CsRb2CdF5 (Immm), (100) biaxial strain, ε_∥ = -2.25%, ε_⊥ = 0; HSE06 hybrid DFT; theoretical band gap 6.39 eV
IrCoNi4Al6 (I4mm); HSEsol; volume 11.7 Å³/atom
YbMnIn5 (P4/mmm); HSE06 hybrid DFT (remark: 4f moments left out); density of states within about 0.2 eV of the Fermi level 0.319 states/eV per atom; largest spin moment on one atom 4.077 μB
ordered Si0.5Ge0.4Sn0.1 (Imm2), under 6 GPa pressure; HSE06 hybrid DFT; longest distance from Ge to its first shell of neighbours 2.527 Å; change in volume -6.245 %
Li2MgCoN2 (R3m); PBEsol+SOC (remark: not the ground state); theoretical band gap 0.00 eV
BaSrPb2S4 (P2/m); HSE06 hybrid DFT; theoretical smallest direct gap 2.436 eV
WNi3 (P21/m); OFR2; density of states within about 0.4 eV of the Fermi level 0.690 states/eV per atom
La4Rh4InGa (C2/m); optPBE-vdW; formation energy -0.77 eV/atom
ilmenite-type LiNbO3 (R-3); DFT (PBEsol); lattice constant a 5.193 Å; lattice constant c 14.16 Å; density 4.456 g/cm³; mean distance to the nearest neighbour 1.936 Å [observed: a = 5.212, c = 14.356 Å (powder, Powder X-ray Rietveld refinement); LiNbO3 (point group 3m, R3c): density = 4.7 g/cm³ (single crystal)]
W2Re3S6Se4 (Cm), under 2 GPa pressure; LAK; theoretical band gap 0.00 eV
MgSr2PdO5 (Immm); PET-MAD-S 1.6 (machine-learned potential); lowest optical phonon at the zone centre (negative if imaginary) -391.0 cm⁻¹
monoclinic Cu2GeS3 (Cc), -1% biaxial strain in the (100) plane; r2SCAN meta-GGA; electron effective mass 0.14 m_e